Computed values

Formula	Symmetry	Case	Method	Remark	Result	observed
α-TeO2	P41212	-	LAK	-	volume per atom 15.6 Å^3/atom	volume 14.66 Å³/atom (diffraction)
matlockite-type BaClF	P4/nmm	-	LAK	-	volume per atom 23.8 Å^3/atom	volume 23.56 Å³/atom (diffraction)
Sr(NO3)2	#205	r2SCAN-optimized structure	r2SCAN with independent particles and r2SCAN's gap	-	electronic contribution to the dielectric constant 2.94	electronic permittivity 2.46
Bi4O3(BO3)2	#14	-	PBE+D3	-	static dielectric constant κ 35.2	-
CsPbI2Br	#62	-	AM05	-	computed bandgap 1.78 eV	-
CaC2	#139	-	rVV10	-	ΔEf -0.12 eV atom⁻¹	formation enthalpy -14.1 kcal/mol (tetragonal)
Ga4SnS7	#7	-	r2SCANh	-	volume per atom 23.4 Å^3/atom	volume 22.91 Å³/atom (293 K, diffraction)
CsDyZnTe3	Cmcm	-	r2SCAN	4f levels left out	computed bandgap 1.77 eV	band gap 2.12 eV (orthorhombic, approximate)
B1 LiCl	-	r2SCAN-optimized structure	r2SCAN with independent particles and r2SCAN's gap, at long wavelengths	-	refraction index 1.74; optical anisotropy Δn 0.000	refractive index 1.662 (at 589 nm, 298 K)
MnAl2O4 spinel	#227	-	revTPSS	-	computed minimum direct band gap 2.32 eV	-
rock-salt MgS	-	-	HSEsol	-	ΔEf -1.63 eV atom⁻¹	formation enthalpy -346 kJ/mol, or -1.793 eV/atom (298.15 K)
MgCu2-type ScAl2	-	-	r2SCAN+D4	-	ΔEf -0.53 eV atom⁻¹	formation enthalpy -141.6 kJ/mol (reaction calorimetry)